Within DFT-LDA, a thin (010)-oriented layer of Y₂CaTe₃ (slab thickness of about 9 Å) is found to have a workfunction of 3.07 eV. Within vdW-DF3-opt1, the (100) face of tetragonal double perovskite strontium zinc tungstate (11.1 Å thick layer) is found to have an E_vac − E_VBM of 5.85 eV. Within MACE-MPA-0 (machine-learned potential), MgCa₃S₃O (Amm2) is found to have a V/N of 21.2 Å^3/atom. Within SOGGA11, a Ge substitutional on Si (Ge_Si) in Nb₅Si₂P (Fmmm) (1 of 8 replaced) is found to have a mean density of states in a window of roughly ±0.4 eV centred on EF of 0.527 states/eV per atom. Within GGA-PBEsol, Ag₆Ba₂As₅ (I4/mmm) is found to have a lattice constant a of 4.513 Å, a unit-cell edge length c of 27.83 Å, a density ρ of 7.598 g/cm3, an average nearest-neighbor distance of 2.749 Å and a shortest interatomic contact of 2.520 Å. Within HSE06+D3(BJ), a N substitutional on C (N_C) in Nb₂CSSe (P3m1) (1 of 7 replaced) is found to have a substitution energy of -0.76 eV. The neutral O vacancy (V_O) (site 3 of 4) in W₂YbLiO₈ (P2/c) (48 atoms/cell) was studied in GGA-PBEsol (remark: doubtful), where its mean density of states in a window of roughly ±0.4 eV centred on EF equals 1.593 states/eV per atom. Gd substituting for La in SrLaIr (P3m1) (1 in 9) was studied in r²SCAN, where its mean density of states in a window of roughly ±0.4 eV centred on EF equals 0.504 states/eV per atom, its spin polarization near EF equals 2.16 %, its total magnetic moment per cell equals 7.285 μB and its max. atomic spin moment ms equals 7.061 μB. Within HSE, the neutral Sr vacancy (V_Sr) (site 1 of 2) in In₁₂ScSr₃ (P4/mmm) (32 atoms/cell) is found to have a mean density of states in a window of roughly ±0.4 eV centred on EF of 0.451 states/eV per atom. Within TPSSh, Al₂Sr₂O₅ (Ima2) is found to have a computed energy band gap of 4.12 eV. Within BLYP, a neutral H interstitial in Ta2O5 (Cmcm) (42-atom cell, O-rich) (remark: doubtful: it includes the strain energy of another functional's geometry) is found to have a defect formation enthalpy ΔHf of 0.48 eV. Within GGA-PBEsol, C substituting for N (next to 1 Al and 2 Si) in SrAlSiN3 (P21) (1 in 24) is found to have a total magnetic moment per cell of 1 μB and a max. atomic spin moment ms of 0.347 μB. Within SOGGA, a neutral Co-on-Cu antisite in Ru2CoCu (P-6m2) (36-atom cell) (remark: doubtful) is found to have a total magnetic moment per cell of 8.841 μB. Within r2SCAN+rVV10, SnMnLi₂Se₄ (I-4) is found to have a max. atomic spin moment ms of 4.412 μB. Within GAM, the (100) face of AlGa₂Mn₃ (Cmmm) (7.6 Å thick layer) is found to have a max. atomic spin moment ms of 3.803 μB. The neutral Cd vacancy (V_Cd) in CdBeSe₂ (I-42d) (32 atoms per supercell, pure elements as reference) was studied in r²SCAN, where its defect formation enthalpy ΔHf equals 3.43 eV. Within r²SCAN, the neutral N vacancy (V_N) (site 1 of 6) in NbZr₄HfN₆ (P3m1) (36 atoms/cell) is found to have an average outward displacement of the defect's nearest neighbors of 0.048 Å and a greatest distance moved by any host atom of 0.089 Å. Within PET-OMat-S (machine-learned potential), a P substitutional on As (P_As) in NiTi₂As (P-1) (1 of 8 replaced) is found to have a substitution energy of -0.81 eV. Within N12-SX, the (010) surface of MgAg2SiSSe3 (Cm) (16.2 Å film) is found to have an E_vac − E_VBM of 6.16 eV. zinc metasilicate (ZnSiO₃) (Pnc2) was studied in r²SCAN, where its computed energy band gap equals 3.56 eV. Within HSE, vysotskite (palladium(II) sulfide) (P4₂/m) is found to have a lattice constant a of 6.452 Å and a unit-cell edge length c of 6.616 Å. In the lab, PdS (P42/m) shows a = 6.43, c = 6.63 Å (tetragonal). Within HSE, a Pd substitutional on Ge (Pd_Ge) in chalcopyrite-type ZGP (1 of 8 replaced) is found to have a computed largest eigenvalue gap in the neighborhood of the Fermi level of 0.984 eV and a computed energy of the lowest unoccupied state relative to the highest occupied state of 0.000 eV. Experiment gives undoped ZnGeP2 (I-42d) a band gap of 2.0 eV (single crystal, absorption edge and electroreflectance). Within optPBE-vdW, an In substitutional on Zn (In_Zn) in ZnPd₄Mn₃ (I4/mmm) (1 of 4 replaced) is found to have a mean density of states in a window of roughly ±0.4 eV centred on EF of 0.413 states/eV per atom, a spin polarization near EF of 2.67 %, a total magnetic moment per cell of 0.529 μB and a max. atomic spin moment ms of 3.877 μB. Within HISS, the (110) face of CoRhHfSc (F-43m) (11.2 Å thick layer) is found to have a magnetization M of 0.14 μB/atom. Neutral antisite Hf on the Ti sublattice (Hf_Ti) in ordered Hf₀.₅Ti₀.₅Mn₂ (F-43m) (24 atoms per supercell, pure elements as reference) was studied in MS2 (remark: doubtful: it includes the strain energy of another functional's geometry), where its defect formation enthalpy ΔHf equals -0.12 eV. Within BEEF-vdW, the neutral Si vacancy (V_Si) (site 3 of 12) in ordered Sn₀.₀₆₂₅Ge₀.₁₈₇₅Si₀.₇₅ (Cm) (48 atoms per supercell, pure elements as reference) (remark: doubtful: it includes the strain energy of another functional's geometry) is found to have a defect formation enthalpy ΔHf of 3.05 eV. A 2D form of chromium sulfide chloride (CrSCl) (Pmmn) (1 monolayer) was studied in r²SCAN, where its E_vac − E_VBM equals 6.91 eV. Within HSE, Cr substituting for Ge in Ni2Ge (P63/mmc) (1 in 12) (remark: doubtful: the cells may be in different spin or electronic states, so their differences needn't come from the stated change) is found to have a mean density of states in a window of roughly ±0.4 eV centred on EF of 0.291 states/eV per atom and a total magnetic moment per cell of 11.6 μB. Si substituting for Ga (site 2 of 5) in In3Ga5P8 (Cm) (1 in 15) was studied in HSE, where its computed energy of the lowest unoccupied state relative to the highest occupied state equals 0.000 eV. The neutral Zn vacancy (V_Zn) (site 5 of 6) in ordered Mg₀.₂₅Zn₀.₇₅S (P3m1) (48 atoms/cell) was studied in MS0 (remark: doubtful), where its total magnetic moment per cell equals 1.965 μB. Within r²SCAN, an Al substitutional on Cu (Al_Cu) in SnCu₃ (P6₃/mmc) (1 of 18 replaced) is found to have a mean density of states in a window of roughly ±0.4 eV centred on EF of 0.231 states/eV per atom. Within vdW-DF-cx, the neutral Y vacancy (V_Y) in Y₂CSe (P6₃/mmc) (32 atoms per supercell, pure elements as reference) (remark: doubtful: it includes the strain energy of another functional's geometry) is found to have a defect formation enthalpy ΔHf of 6.95 eV.